First-principles data

At the r2SCAN+rVV10 level, RuCoPbO6 in P312 shows a density of states within about 0.4 eV of the Fermi energy of 0.406 states/eV per atom, a spin polarisation in the vicinity of the Fermi level of 47.53 % and a maximum local spin moment of 1.027 μB.

According to HSE06 hybrid DFT, neutral antisite sulfur on the tellurium sublattice (site 2 of 2) in Pb4SSeTe2 in P2/m (32-atom cell) has a calculated widest DOS gap near the Fermi level E<sub>F</sub> of 1.004 eV and a calculated energy of the lowest unoccupied state relative to the highest occupied state of 1.004 eV.

According to r2SCAN+SOC, the (101) surface of Pd2Au2Al in I4/mmm (8.6 Å film) has a density of states within about 0.2 eV of the Fermi energy of 0.333 states/eV per atom.

According to PET-MAD-S 1.6 (machine-learned potential), Zr3SeS in Cmcm has a Voigt–Reuss–Hill shear modulus of 43.08 GPa, a VRH-averaged elastic modulus E of 108.7 GPa, a largest normal-mode wavenumber at the simulation cell's Brillouin-zone center of 279.7 1/cm, a formation energy referenced to the I4/mmm phases of Zr<sub>3</sub>Se<sub>2</sub> and Zr<sub>3</sub>S<sub>2</sub> of 14.70 meV/atom, a Poisson's ratio (Voigt–Reuss–Hill average) of 0.261 and a longitudinal acoustic velocity (polycrystalline average) of 4.699 km s⁻¹.

According to DFT (PBEsol), Fe<sub>5</sub>Co in P2/m has a total magnetic moment per atom of 2.23 μB per atom.

According to DFT-LDA, LaY<sub>2</sub>ScIn<sub>4</sub>(11-20) surface in R-3m (13.1 Å thick) has a density of states within about 0.2 eV of the Fermi energy of 0.886 states/eV per atom.

At the r2SCAN meta-GGA level, Pd<sub>5</sub>Ni(10-10) surface in R32 (8.1 Å thick) shows a total magnetic moment per atom of 0.48 μB per atom.

At the r2SCAN meta-GGA level, lead dioxide(100) surface in Pnma (4.1 Å thick) shows a valence band maximum below the vacuum level of 7.32 eV.

At the r2SCAN meta-GGA level, Zr on the Sc site (Zr<sub>Sc</sub>) in Cs<sub>2</sub>ScCl<sub>5</sub> in P4/mmm (1 in every 4 substituted) shows a net spin magnetization integrated over the cell of 1 μB and a maximum local spin moment of 0.591 μB.

At the HSE06 hybrid DFT level, Ca<sub>3</sub>PdIn<sub>3</sub>Sn<sub>2</sub>(10-10) surface in P-62m (13.1 Å thick) shows a work function Φ of 3.48 eV.

At the HISS level, Li on the Ag site (Li<sub>Ag</sub>) (site 2 of 4) in Ag<sub>4</sub>Al<sub>7</sub> in P1 (1 in every 12 substituted) shows a density of states within about 0.4 eV of the Fermi energy of 0.245 states/eV per atom.

At the HSE06 hybrid DFT level, Pb3SSe2 in C2/c (remark: doubtful) shows a directional harmonic mean hole mass ⟨1/m<sub>h</sub>*⟩⁻¹ of 0.142 m₀.

According to HSE06 hybrid DFT, wurtz-stannite Ag<sub>2</sub>CdSiS<sub>4</sub> has a calculated widest DOS gap near the Fermi level E<sub>F</sub> of 2.205 eV and a calculated energy of the lowest unoccupied state relative to the highest occupied state of 2.205 eV. In the lab, Ag2CdSiS4 (Pmn21) shows a band gap of 2.56 eV (powder, diffuse reflectance).

At the HSE06 hybrid DFT level, PtAg<sub>8</sub>(001) surface in I4/mmm (4.0 Å thick) (remark: doubtful) shows a work function Φ of 4.51 eV.

According to v2-sregTM, BaMgZnGa<sub>2</sub> in I-4m2 has a calculated E<sub>gap</sub> of 0.00 eV.

According to DFT-LDA, Sc<sub>3</sub>Co<sub>2</sub>Pd in P4/mmm has a density of states within about 0.2 eV of the Fermi energy of 0.733 states/eV per atom, a spin polarisation in the vicinity of the Fermi level of 1.20 % and a maximum local spin moment of 0.207 μB.

At the HSE06+D3 level, WSSe in Pnnm shows a calculated minimum vertical band gap of 1.923 eV. As measured, WSSe (alloy, P63/mmc) has an optical gap of 1.77 eV (1 layer, micro-photoluminescence peak).

According to r2SCAN+SOC, Ga substituting for Au in Sc2AuAg3 in P4mm (1 in 4) (remark: doubtful) has a ΔE<sub>sub</sub> of 0.79 eV.

At the MACE-MPA-0 (machine-learned potential) level, the neutral Se self-interstitial (Se<sub>i</sub>) in Zr<sub>6</sub>CoSe<sub>2</sub> in P31m (27-atom supercell, referenced to the pure elements) (remark: doubtful) shows a formation energy E<sub>f</sub> of 1.34 eV.

At the DFT (PBEsol) level, a neutral Tl interstitial in HgTl2F2 in I4/mmm (25-atom cell, from the pure elements) shows a formation energy E<sub>f</sub> of 1.05 eV.

According to HSE06 hybrid DFT, a neutral missing As atom (v<sub>As</sub>) (site 1 of 2) in ordered AlAs<sub>0.5</sub>Sb<sub>0.5</sub> in P3m1 (32-atom supercell, referenced to the pure elements) (remark: doubtful: it includes the strain energy of another functional's geometry) has a formation energy E<sub>f</sub> of 4.21 eV.

According to PBEsol+D3(BJ), MgCd<sub>2</sub>SSe<sub>2</sub>(010) surface in Imm2 (12.6 Å thick) (remark: doubtful: it includes the strain energy of another functional's geometry) has a surface energy of 0.55 J/m².

At the TM level, TlFeBr<sub>3</sub>(010) surface in Pnma (7.6 Å thick) shows an electron affinity (EA) of 4.62 eV.

At the SCAN level, MgCd<sub>3</sub>Te<sub>2</sub>Se<sub>2</sub> in Cmm2 shows a heat of formation of -0.73 eV atom⁻¹.

According to DFT (PBEsol), V<sub>2</sub>MoSi in P4<sub>2</sub>/mmc has a density of states within about 0.4 eV of the Fermi energy of 0.811 states/eV per atom, a Voigt–Reuss–Hill shear modulus of 126.9 GPa, a VRH-averaged elastic modulus E of 321.6 GPa, a C<sub>11</sub> of 418.0 GPa, a C<sub>12</sub> of 138.3 GPa and a C<sub>13</sub> of 132.0 GPa.

At the DFT (PBEsol) level, Ga on the Ti site (Ga<sub>Ti</sub>) in Ti<sub>3</sub>Sn in Pm-3m (1 in every 24 substituted) shows a density of states within about 0.4 eV of the Fermi energy of 1.354 states/eV per atom.

According to DFT (PBEsol), a Si$_\text{Al}$ center in Al$_{3}$Pd$_{2}$Ce in P6/mmm (with 16.7% silicon) (remark: doubtful) has a net spin magnetization integrated over the cell of 0.695 μB.

At the MACE-MPA-0 (machine-learned potential) level, MgAuP in P3m1 shows a C<sub>44</sub> of 9.50 GPa and a Poisson's ratio (Voigt–Reuss–Hill average) of 0.393.

At the r2SCAN meta-GGA level, SrMgH<sub>4</sub>(010) surface in Cmc2<sub>1</sub> (13.3 Å thick) shows a surface energy of 0.39 J/m².

At the r2SCAN+D3(BJ)-ATM level, Ag on the Cd site (Ag<sub>Cd</sub>) (site 2 of 2) in Cd<sub>2</sub>AlBiO<sub>6</sub> in R3 (1 in every 8 substituted) shows a ΔE<sub>sub</sub> of 3.30 eV.

At the HSE06 hybrid DFT level, the (010) surface of MnFeB2 in Amm2 (8.7 Å film) shows a calculated E<sub>gap</sub> of 0.00 eV.

At the sX-LDA level, Pb<sub>2</sub>SnS<sub>3</sub>(010) surface in Imm2 (8.8 Å thick) shows an electron affinity (EA) of 3.52 eV.